Computed values

PBE surface energies in the Wulff construction run on RhMg (B2) for Mg richness = 0 finished: percentage of {100} facets = 97.6 %
r2SCAN meta-GGA run on BPrPt2 (P6222, no. 180) finished: density ρ = 12.95 g/cm³, E_compound − E_competing phases = -57 meV/atom, density of states at the Fermi level = 0.26 per eV per atom
r2SCAN meta-GGA run on PtZn2Zr (311) (Fm-3m, no. 225) finished: γ_surf = 1.4 J m⁻²
r2SCAN meta-GGA run on Ge2Ni3Zn2 (R-3m, no. 166) finished: cell volume per atom = 13 Å³ per atom
VASP (r2SCAN) run on InP with 1.2×10¹⁵ cm⁻³ Cd at +0.56% strain finished: impurity ionization energy = 42.6 meV, square root of the mean-square radius = 2.41 nm, T_freeze-out = 80.4 K
r2SCAN+rVV10 run on rhombohedral ZnIn2S4 (R3m) finished: cell volume per atom = 22 Å³ per atom; vs measured: volume = 22.65 Å³/atom (diffraction)
VASP (PBEsol with hybrid band edges) run on crystal of GaSb with zinc doping of 10^20.52 per cm³, thermally annealed at 350 °C following 700 °C growth at anion share 0.6 under hydrogen at 10^−3 bar finished: acceptor ionization energy EA = 0.0107 eV, solid solubility as log10(atoms/cm³) = 20.36
DFT (PBE) run on Ag2Th (11-20) (P6/mmm, no. 191) finished: vacuum work function = 3.7 eV